Calculated properties

crystal, symmetry, functional, remark, E_form [eV per atom], observed
MgSb2O6 (magnesium antimonate), C2/m, SevenNet-l3i5 (machine-learned potential), -, -1.58, "MgSb2O6 (P42/mnm): formation enthalpy = -1733 kJ/mol (at 298 K, from the Gibbs energy and entropy)"
Cu2SiS2Se, Imm2, rev-vdW-DF2, doubtful: it includes the strain energy of another functional's geometry, -0.46, -
Zr2O, P-3m1, r²SCAN, -, -1.92, -
AuB, P-3m1, r²SCAN, -, 0.47, -
Ti3Ru, Immm, r²SCAN, -, -0.44, -
HgGa2Se4, P-42m, TM, -, -0.47, -
HfZr3CN3, Pm-3m, PBEsol, -, -1.70, -
SrLaGa4, I-4m2, HSE06, doubtful: it includes the strain energy of another functional's geometry, -0.62, -
Ga2BP3, P3m1, r²SCAN, -, -0.28, -
RbKPb2S3, Cm, r2SCAN+SOC, -, -0.87, -
SrMgCu2Si2, P-3m1, r2SCAN+rVV10, -, -0.31, -
ScZrNi2, Amm2, vdW-DF-cx, -, -0.49, -
BaCdCu, P-6m2, PBEsol, -, -0.09, -
InZnGaAl2, I4mm, r²SCAN, -, 0.06, -
Ca4TaNbP6, C2, LDA, doubtful: it includes the strain energy of another functional's geometry, -0.83, -
WTiGe2, P-6m2, LDA, -, -0.20, -
InAlTe3, C2/m, BEEF-vdW, -, -0.30, -
CsNaLiAs, R3m, HSE06, -, -0.50, -
YCa2SbO6, R3, AM05, doubtful: it includes the strain energy of another functional's geometry, -2.64, -
HgZn2S2Te, P3m1, PET-OMat-S (machine-learned potential), -, -0.42, -
WMo2STe5, Cm, rVV10, -, -0.23, -
In3AlP2Sb2, Cmm2, HSE06, doubtful: it includes the strain energy of another functional's geometry, -0.27, -
BaCa2O3, Immm, MS1, -, -2.80, -
Ag2Ga2S3Se, C2, PET-OMAD-S (machine-learned potential), -, -0.49, -
Al2B4AsP5, Cm, r²SCAN, -, -0.26, -
Mg2CdZnS4, R3m, PBEsol, -, -1.01, -
CuAl3As2S2, P-4m2, r²SCAN, -, -0.78, -
Ba2ScSnO6, Fm-3m, OFR2, -, -2.67, -
SrGaSb, P3m1, r²SCAN, -, -0.75, -
Hf2Nb2C3N, Pmmm, MS-PBEl, -, -0.94, -
Ir5Ni, P4/mmm, HSE06, -, 0.05, -
Ta3NbC2N2, Pmm2, HSE06, doubtful: it includes the strain energy of another functional's geometry, -0.77, -